Formula, Symmetry, Theory, Average volume per atom [Å³ per atom], measured
monoclinic RbNiSnS₃, P2₁/m, r²SCAN+rVV10, 24.2, -
monoclinic Tl₂BaPuCl₈, P2/m, r²SCAN+rVV10, 29.9, -
tetragonal Ti₂CrNiIr₂Ga₂, P4̄m2, r2SCAN, 13.8, -
trigonal K₂RhN₂, P3̄m1, r2SCAN, 22.6, -
tetragonal Ba₂Pd₄BiAs₃, P4̄m2, r2SCAN, 22.4, -
monoclinic Cs₃Rb₂KF₆, C2/m, r2SCAN, 24.0, -
tetragonal Sc₂CrRh₅B₂, P4/mbm, r2SCAN, 13.3, volume 13.33 Å³/atom (diffraction)
monoclinic ThRuIn, C2/m, r2SCAN, 23.2, -
tetragonal CsTlPo₂, I4/mcm, r²SCAN+rVV10, 41.5, -
Ba2NbN3, Cmce, r2SCAN, 20.3, -
tetragonal La₂Pd₄Ga₃Bi, P4̄m2, r2SCAN, 20.9, -
monoclinic Tl₃YSb₂Te₆, C2/m, r²SCAN+rVV10, 33.7, -
orthorhombic Cs₂CuAs, Cmcm, r²SCAN+rVV10, 33.7, -
triclinic C₁₆H₁₅NO₄, P1̄, r²SCAN+rVV10, 8.8, -
monoclinic GaSbI, C2/m, r²SCAN+rVV10, 36.1, -
triclinic ordered Hf₀.₅Ti₀.₅Nb₂, P1̄, r2SCAN, 18.6, -
BaYZn2, P4/mmm, r2SCAN, 27.4, -
tetragonal CaAu₂Zn₉, I4₁/amd, r2SCAN, 16.3, -
monoclinic K₃CeSc₂S₆, C2/m, r2SCAN, 24.8, -
Ba2Pd5Sn3, Ibam, r2SCAN, 23.5, -
cubic Ag₆MnGeS₈, F4̄3m, r2SCAN, 22.0, -
hexagonal PtNb₄S₈, P6₃/mmc, r2SCAN, 18.2, -
K2Sr2UO6, C2/m, r2SCAN, 19.1, -
CsRhTe2, R-3m, r²SCAN+rVV10, 30.4, -